- alpha-cristobalite SiO2 (P41212): HSE06@PBE computed band gap 7.33 eV [expt.: SiO2 (phase not stated): band gap = 9.0 eV (300 K)]
- InAlZnO4 (R3m, no. 160): PBE0@PBE computed band gap 4.32 eV
- chalcopyrite cadmium tin diphosphide(110), 8.3 Å thick film: HSE06@PBE computed band gap 1.57 eV [expt.: bulk CdSnP2 (chalcopyrite, I-42d): band gap = 1.16 eV]
- scheelite-type SrMoO4 (I41/a), (001) surface, 6.1 Å film: r2SCAN meta-GGA computed band gap 4.27 eV
- InGa3Se4 (Cm, no. 8), sheet, 1 monolayer: DFT-LDA computed band gap 1.67 eV
- CoCuAl2(010) (Cmmm, no. 65), 14.0 Å thick film: DFT-LDA computed band gap 0.00 eV
- MgLiSn(110) (F-43m, no. 216), 6.7 Å thick film: AM05 computed band gap 0.00 eV
- LaYAl2O6 (R32): HSE06@PBE computed band gap 6.68 eV
- ZnCd3Se4 (I-42m, no. 121): DFT-LDA computed band gap 0.51 eV
- In2GaAlN4 (Cm), (010) surface, 5.0 Å film: HSE06@PBE computed band gap 1.68 eV
- InGaN2 (Pmc21), (010) surface, 5.8 Å film: GGA-PBE computed band gap 1.05 eV [expt.: In0.5Ga0.5N (alloy, wurtzite, P63mc): band gap = 1.75 eV (film, 295 K, optical absorption)]
- TlGaTeSe (Ima2, no. 46): PW91 computed band gap 0.23 eV
- TaTiN2 (P4/mmm, no. 123): r2SCAN+rVV10 computed band gap 0.00 eV
- zirconium disulphide (ZrS2) (P-3m1, no. 164), sheet, 3 ML: GGA-PBEsol computed band gap 0.89 eV [expt.: bulk ZrS2 (P-3m1): band gap = 1.82 eV]
- KO3Br(11-20) (R3m, no. 160), 12.1 Å thick film: GGA-PBEsol computed band gap 4.14 eV
- zirconium oxide (ZrO2) (Pca21, no. 29): TPSS computed band gap 4.06 eV [expt.: ZrO2 (phase not stated): band gap = 5.8 eV]